Compound  Symmetry  Theory  Remark  Result  lab value
palladium  Fm-3m, cubic  r2SCAN  -  second-order elastic constant C44 72.51 GPa; ν (Hill average) 0.384; speed of sound (longitudinal, polycrystalline) 4.578 km s⁻¹; polycrystalline shear wave velocity 1.985 km s⁻¹; θD from elastic constants 270.2 K  C44 72 GPa (single crystal), Poisson's ratio 0.393 (polycrystal, static optical interferometry), longitudinal speed of sound 4540 m/s (fcc, 293 K), transverse speed of sound 1900 m/s, or 1.9 km/s (fcc), Debye temperature 274 K (compiled low-temperature limit)
Ca2LaRuO6  P-1  HSE06  doubtful  net spin moment 0.30 μB/atom  -